First-principles data

We ran QSGW on ZrGeTe4 (space group Cmc21) (lattice parameters and atomic positions from r2SCAN+rVV10) and found that its calculated bandgap is 0.89 eV. When it is measured, the band gap is 0.5 eV (photoresponse onset).